Simulation summary

Within r²SCAN, Ca3TiCAs2 (space group P-6m2) is found to have an energy of formation of -0.52 eV/atom. Within PET-OMAD-S (machine-learned potential), W3Ta intermetallic (space group #10) is found to have a lowest optical phonon at the zone centre (negative if imaginary) of 133.7 cm⁻¹. lead magnesium iridium oxide (Pb2MgIrO6) (space group #225) was studied in LDA, where its volume equals 12.0 Å³/atom. AuCu2 intermetallic (space group #139) was studied in PBE, where its volume equals 14.0 Å³/atom. Janus SnSSe was studied in rev-vdW-DF2, where its mean electron mass equals 0.32 m_e. hafnium cobalt germanide (Hf4Co7Ge6) (space group #229) (-1.5% (110) biaxial strain) was studied in PET-OMat-S (machine-learned potential), where its volume equals 13.9 Å³/atom. Within PBE, fluorite-type strontium chloride (+1.5% shear, axes [110] and [001]) is found to have an energy relative to the unstrained cell of 0.183 meV/atom and a shear stress of 0.129 GPa. rock-salt PbTe (space group Fm-3m) (-1.5% biaxial strain in the (110) plane) was studied in LDA (remark: doubtful), where its mean electronic relative permittivity equals 29.43 and its long-wavelength refractive index (mean over directions) equals 5.425. When unstrained PbTe (Fm-3m) is measured, the refractive index is 5.48 (at 18520 nm). When unstrained PbTe (NaCl type, Fm-3m) is measured, the electronic permittivity is 32.8 (300 K). Zn6S5Se (space group #115) was studied in PBEsol, where its density equals 4.433 g/cm³, its mean distance to the nearest neighbour equals 2.332 Å, its lattice constant a equals 3.822 Å, its lattice constant c equals 16.19 Å and its mean distance from the Zn site to its 4 nearest neighbours equals 2.340 Å. Within PBE, a sheet of VO2 is found to have a lowest optical phonon at the zone centre (negative if imaginary) of -206.1 cm⁻¹. Within PBEsol, NaAsTe2 (space group #127) is found to have a density of states within about 0.2 eV of the Fermi level of 0.785 states/eV per atom. Within LAK, CdPbBi2 intermetallic (space group #115) is found to have a mean Fermi velocity of 6.250 10⁵ m/s. HfSiC2 (space group P63mc) (+1.5% biaxial strain in the (10-10) plane) was studied in PBEsol, where its lattice constant c equals 10.87 Å, its density equals 7.241 g/cm³, its mean distance to the nearest neighbour equals 1.952 Å, its shortest distance from Hf to its first shell of neighbours equals 2.082 Å, its longest distance from Hf to its first shell of neighbours equals 2.245 Å and its strain normal to the (10-10) plane equals -1.141 %. CoIn3 intermetallic (space group #136) (-0.75% (001) biaxial strain) was studied in PBEsol, where its calculated band gap equals 0.00 eV. BiSeI (space group Pnma) (on the lattice of BiSI) was studied in r2SCAN+D3(BJ), where its mean electron mass equals 0.29 m_e. Within LDA, Sn3SiC2 (space group P3m1) (at 8 GPa) is found to have a density of states within about 0.2 eV of the Fermi level of 0.297 states/eV per atom. A nanosheet of hafnium tin sulfide (Hf2SnS6) was studied in GLLB-SC, where its mean electron mass equals 0.45 m_e. BaPdO2 (space group P4/mmm) was studied in PBE (remark: doubtful), where its volume equals 16.5 Å³/atom. MgZn2O3 (space group P63mc) was studied in PBEsol, where its calculated band gap equals 1.29 eV. Experimentally, MgZn2O3 (alloy, P63mc) has a band gap of 3.99 eV (film, optical transmission). A nanosheet of Bi2Te3 (bismuth telluride) was studied in WC, where its ionization energy equals 5.43 eV. Within PBE+rVV10L, zirconium nickel silicide (ZrNiSi2) (space group #31) (-0.8% (001) biaxial strain) is found to have a density of states within about 0.2 eV of the Fermi level of 0.300 states/eV per atom. Within LDA, TaMo (space group Cmmm) (+2.25% biaxial strain in the (100) plane, other dimensions held) is found to have a calculated band gap of 0.00 eV. Pb2SSe (space group #123) was studied in PBEsol, where its density equals 8.053 g/cm³, its mean distance to the nearest neighbour equals 3.003 Å, its lattice constant a equals 4.247 Å, its lattice constant c equals 6.008 Å and its mean distance from the Pb site to its 6 nearest neighbours equals 3.003 Å. nickel zinc oxide (Ni4ZnO5) (space group #71) (+2% (001) biaxial strain) was studied in PBE, where its density of states within about 0.2 eV of the Fermi level equals 0.287 states/eV per atom, its spin polarisation near the Fermi level equals 8.00 %, its largest spin moment on one atom equals 1.566 μB, its energy relative to the unstrained cell equals 5.562 meV/atom and its mean in-plane stress, positive in tension equals 4.935 GPa. Mn4Fe4CO (space group #47) was studied in PBEsol, where its lattice constant a equals 3.755 Å, its lattice constant b equals 3.795 Å, its lattice constant c equals 7.534 Å, its density equals 7.286 g/cm³ and its mean distance to the nearest neighbour equals 2.029 Å. barium iridium manganese oxide (Ba6IrMn5O18) (space group #156) was studied in r²SCAN, where its net moment equals 0.65 μB/atom. Within HSE06, a sheet of HfSeTe is found to have a calculated band gap of 0.19 eV. hafnium tungsten titanium silicide (HfWTi2Si4) (space group #6) (uniaxially strained by +1.6% along [100]) was studied in PET-MAD-S 1.6 (machine-learned potential), where its volume equals 15.1 Å³/atom. Ge3Sn3N8 (space group #166) (-1% (11-20) biaxial strain) was studied in PBEsol, where its mean electron mass equals 0.16 m_e. tungsten molybdenum rhenium sulfide (WMo2ReS8) (space group #8) (uniaxial [010] strain of -4.5%, laterally clamped) was studied in PBE+D3(BJ), where its density of states within about 0.4 eV of the Fermi level equals 0.204 states/eV per atom, its energy relative to the unstrained cell equals 25.83 meV/atom and its uniaxial stress, positive in tension equals -11.44 GPa. CdF2 (cadmium fluoride) (space group #136) was studied in PBEsol+D3(BJ), where its energy relative to the P6222 structure equals -377.6 meV/atom. GaAlO3 (space group Pmn21) was studied in PBEsol, where its mean electron mass equals 0.39 m_e.